DFT (PBEsol) gives SrAl4 (#139) a cell volume per atom of 21.9 Å³/atom. DFT-LDA gives ZrSnSe2S2 (#10) (2:2 superlattice) a cell volume per atom of 22.7 Å³/atom. r2SCAN meta-GGA predicts that SiGe (#119) (3:3 superlattice) has a cell volume per atom of 21.4 Å³/atom. PET-MAD-S 1.6 (machine-learned potential) predicts that Ca2TeSe (P4/nmm) (4 + 4 superlattice) has a cell volume per atom of 29.5 Å³/atom. PET-MAD-S 1.6 (machine-learned potential) predicts that NaMgSb (#129) has a cell volume per atom of 27.2 Å³/atom. In experiments on NaMgSb (P4/nmm), the volume is 27.57 Å³/atom (diffraction). vdW-DF-C09 gives ferroelectric LiNbO3 (#161) a cell volume per atom of 10.6 Å³/atom. Experiment gives it a volume of 10.62 Å³/atom (300 K, diffraction). SevenNet-l3i5 (machine-learned potential) predicts that In6PNAs4 (Pmm2) (1 + 1 superlattice) has a cell volume per atom of 26.3 Å³/atom. Stillinger-Weber (force field) predicts that Zn2SeS (#31) has a cell volume per atom of 21.4 Å³/atom.